{"formula": "RbHf₄Ta₂N₉ (001) surface", "sg": "Cmcm, #63", "xc": "r2SCAN", "ionization potential [eV]": 3.20}
{"formula": "Al₄SbSiTe₃", "sg": "C2/m, #12", "xc": "r2SCAN+D4", "magnetic moment [μB/atom]": 0.00}
{"formula": "MgTaF₇", "sg": "Imma, #74", "xc": "r2SCAN+rVV10", "density [g/cm³]": 4.19, "energy above competing phases [meV/atom]": 52, "cohesive energy [eV/atom]": 5.41}
{"formula": "Mn₃₉Fe₁₅GeB", "sg": "P1, #1", "xc": "r2SCAN", "magnetic moment [μB/atom]": 0.00}
{"formula": "Ca₄SnSe₅ (001) surface", "sg": "I4/m, #87", "xc": "r2SCAN+rVV10", "ionization potential [eV]": 4.69}
{"formula": "TiNbTe₄", "sg": "C2/m, #12", "xc": "r2SCAN+D4", "formation energy [eV/atom]": -0.69}
{"formula": "Pt₈Al", "sg": "Cmmm, #65", "xc": "r2SCAN", "shear modulus [GPa]": 70, "Young's modulus [GPa]": 192}
{"formula": "Cu₂WMoO₈", "sg": "P-1, #2", "xc": "HSE06", "calculated band gap [eV]": 3.44}
{"formula": "CdI2-type RhTe₂ (0001) surface", "xc": "RPBE", "adsorption energy of H by RPBE [eV]": 0.55, "adsorption energy of CH3 by RPBE [eV]": 1.08, "adsorption energy of H less that of CH3 by RPBE [eV]": -0.52}
{"formula": "Sr2NiIrO6", "sg": "Pmn21", "xc": "r2SCAN+U", "formation energy [eV/atom]": -1.98}
{"formula": "Mg₂MnN₂", "sg": "Ibca, #73", "xc": "HSE06", "calculated least direct gap [eV]": 2.09}
{"formula": "GeSi₃₈BC₃₉As", "sg": "P1, #1", "xc": "HSE06", "calculated band gap [eV]": 2.91}
{"formula": "KTcO₃", "sg": "Cmmm, #65", "xc": "r2SCAN", "remark": "the magnetic order is undecided", "largest atomic moment [μB]": 0.42, "magnetisation [T]": 0.00, "size of the spin polarisation at Fermi level [%]": 0.00, "lead of parallel spins over the best other order [meV per magnetic atom]": -1}
{"formula": "LiTa₄Se₈", "sg": "C2/m, #12", "case": "treated as non-magnetic", "xc": "r2SCAN+D4", "density [g/cm³]": 8.21, "states at Fermi level [per eV per atom]": 0.334}
{"formula": "Er₂Ti₂O₇", "sg": "Fd-3m, #227", "xc": "r2SCAN+U", "remark": "4f levels left out", "calculated band gap [eV]": 3.40}
{"formula": "BaLaCuTe3", "sg": "Cmcm", "case": "interstitial H", "xc": "the study of a defect (r2SCAN, against HSE06's band edges)", "defect's formation energy in mid-gap, under the growth that favours it [eV]": 1.74, "formation energy of interstitial H⁺ at the valence-band top [eV]": 1.05}
{"formula": "PrPtSb (0001) surface", "sg": "P6₃mc, #186", "case": "sites: 1", "xc": "RPA, on RPBE's structures", "adsorption energy of H in the RPA [eV]": -0.55}
{"formula": "Ni2SbTe2", "sg": "P63/mmc", "xc": "r2SCAN+rVV10", "volume [Å³/atom]": 20.8, "measured": "volume = 20.63 Å³/atom (diffraction)"}
{"formula": "SrH₂Te₂O₈", "sg": "P2₁/c, #14", "xc": "r2SCAN", "bulk modulus [GPa]": 60}
{"formula": "HfTi₃GeSi₇", "sg": "P-1, #2", "xc": "r2SCAN", "bulk modulus [GPa]": 143}
{"formula": "NbSCl", "sg": "Pmmn, #59", "xc": "vdW-DF3-opt2", "density [g/cm³]": 4.61, "energy above competing phases [meV/atom]": 69, "states at Fermi level [per eV per atom]": 0.40}
{"formula": "AcPdTl", "sg": "Pnma, #62", "xc": "r2SCAN", "energy above competing phases [meV/atom]": 22, "states at Fermi level [per eV per atom]": 0.47}
{"formula": "Cu₂SnSeS₂", "sg": "Cmc2₁, #36", "xc": "r2SCAN", "density [g/cm³]": 5.12, "energy above competing phases [meV/atom]": 31, "cohesive energy [eV/atom]": 3.63}
{"formula": "Hf₂Sn₃O₁₀", "sg": "Cmmm, #65", "xc": "HSE06", "calculated band gap [eV]": 3.35}
{"formula": "Sn₃GeW₄O₁₆", "sg": "R3, #146", "xc": "r2SCANh", "calculated least direct gap [eV]": 4.62, "density [g/cm³]": 5.93, "energy above competing phases [meV/atom]": 52}
{"formula": "In₃AlAs₄", "sg": "P-43m, #215", "xc": "DD-RSH-CAM with spin-orbit coupling", "calculated excess of the least direct gap over the band gap by DD-RSH-CAM [eV]": 0.00}
{"formula": "SiBAsO6", "sg": "P21", "case": "(100) surface, against: CdTe", "xc": "r2SCAN+rVV10", "semilocal ionisation energy [eV]": 10.14, "semilocal electron affinity [eV]": 4.76}
{"formula": "SrZn2As2", "sg": "P-3m1", "xc": "r2SCAN", "bulk modulus [GPa]": 62}
{"formula": "2H-AlP", "xc": "r2SCAN+rVV10", "shear modulus [GPa]": 50, "Young's modulus [GPa]": 126}
{"formula": "HfMnHg2", "sg": "P4/nmm", "xc": "r2SCAN", "density [g/cm³]": 13.14, "energy above competing phases [meV/atom]": 83, "cohesive energy [eV/atom]": 2.65, "states at Fermi level [per eV per atom]": 0.42}
{"formula": "Cu₃TiTe₄", "sg": "P-43m, #215", "xc": "r2SCAN+rVV10", "calculated band gap [eV]": 0.00}
{"formula": "Si₁₅C₁₇", "sg": "Pm, #6", "xc": "r2SCAN", "volume [Å³/atom]": 10.0}